Calculated properties

At the PBE level, MgZnO2 (P-6m2) shows an average electron effective mass of 0.25 m_0.
At the LAK level, CsRbO6Br2 (R3m) shows an average electron effective mass of 0.82 m_0.
According to PW91, antifluorite lithium selenide (Fm-3m) (at 6 GPa) has an average electron effective mass of 0.36 m_0.
At the revPBE level, γ-copper iodide (F-43m) shows an average electron effective mass of 0.16 m_0. In the lab, it shows an electron mass of 0.3 m_e (quoted handbook value).